compound	symmetry	case	method	remark	result	observed
Hf5O7F6	Pmma	-	HSE06	without LO-TO splitting	highest zone-center phonon 896 cm-1	-
PbGeF6	R-3m	-	r2SCAN	-	formation energy -2.68 eV/atom	-
SbF3	Ama2	-	r2SCAN	-	Fröhlich coupling α of the electrons 5.19; binding of the electrons' large polaron 258.1 meV; Fröhlich coupling α of the holes 6.97; mean energy of the longitudinal polar phonons 46 meV; electronic permittivity behind the polarons 2.75; static permittivity behind the polarons 8.5	-
Cs2LiScCl6 (cesium lithium scandium chloride)	Fm-3m	-	r2SCAN+rVV10	-	density 3.35 g/cm³; energy above competing phases -21 meV/atom; cohesive energy 3.99 eV/atom	-
LiRaCl3 (lithium radium chloride)	Pm-3m	-	r2SCAN	without LO-TO splitting	highest zone-center phonon 289 cm-1	-
YHTe	P-6m2	temperature: 300, bands: hse06, carriers: holes, doping: 19	strained cells' levels (r2SCAN, without spin-orbit coupling)	-	holes' deformation potential 1.8 eV	-
Yb-Au-In compound YbAuIn	P-62m	-	r2SCAN	-	formation energy -0.80 eV/atom	-
Li2CaSnS4	I-42m	-	r2SCAN	-	density 2.90 g/cm³; cohesive energy 3.90 eV/atom	-
K2PbSnO3 (potassium lead tin oxide)	R3	-	r2SCAN	-	formation energy -1.49 eV/atom	-
CsYBeTe3 (cesium yttrium beryllium telluride)	Cmcm	-	r2SCAN	-	density 4.74 g/cm³; energy above competing phases 17 meV/atom; cohesive energy 3.82 eV/atom	-
BaYCuTe3 (barium yttrium copper telluride)	Cmcm	-	r2SCAN, averaged at 300 K	-	mean hole mass 0.524 mₑ	-
LiCl (lithium chloride)	Pm-3n	-	r2SCAN	-	volume 25.6 Å³/atom	LiCl (Fm-3m): volume = 17.00 Å³/atom (diffraction)
chalcopyrite MgSnP2	-	-	HSE06	-	calculated band gap 2.14 eV	-
Mg-Ir-Al compound Mg6IrAl2	P-62m	-	r2SCAN	-	share of sunlight that a flat surface absorbs 26 %; plasmonic quality −ε1/ε2 at 532 nm 0.63; reflectance at 532 nm 67 %; transmittance of daylight through a film 10 nm thick 19 %	-
Li2InSb (lithium indium antimonide)	Fm-3m	-	r2SCAN+rVV10	-	calculated band gap 0.00 eV	-
LaBiTe (lanthanum bismuth telluride)	P4/nmm	-	r2SCAN	-	volume 33.0 Å³/atom	-